orthorhombic CoSn4 [Ccce] / r2SCAN (remark: without LO-TO splitting) / highest-frequency Γ mode without LO–TO splitting 196 cm⁻¹
rhombohedral Nb2GaC (niobium gallium carbide) [R3m] / PET-OMat-S (machine-learned potential) (remark: without LO-TO splitting) / highest-frequency Γ mode without LO–TO splitting 626 cm⁻¹
Ag2CuSbTe4 [I-42m], -1% uniaxial strain along [100] / r2SCAN (remark: without LO-TO splitting) / highest-frequency Γ mode without LO–TO splitting 170 cm⁻¹
orthorhombic ZrGeO4 (zirconium germanate) [Cmmm], under 4 GPa / PBEsol (remark: without LO-TO splitting) / highest-frequency Γ mode without LO–TO splitting 803 cm⁻¹; vs measured: ZrGeO4 (I41/a) at ambient pressure: highest zone-centre phonon = 802 cm⁻¹ (powder, Raman spectroscopy)
delta-AuSn [P63/mmc] / PBEsol (remark: doubtful: the k-mesh, or the interpolation on it, may be too coarse; without LO-TO splitting) / highest-frequency Γ mode without LO–TO splitting 163 cm⁻¹
orthorhombic Al2As3Ga [Imm2], under 2 GPa / PBEsol (remark: without LO-TO splitting) / highest-frequency Γ mode without LO–TO splitting 368 cm⁻¹
tetragonal Au2Cu [I4/mmm] / MACE-MPA-0 (machine-learned potential) (remark: without LO-TO splitting) / highest-frequency Γ mode without LO–TO splitting 179 cm⁻¹
hexagonal CdK2P2Zn [P-6m2] / PET-OMat-S (machine-learned potential) (remark: without LO-TO splitting) / highest-frequency Γ mode without LO–TO splitting 310 cm⁻¹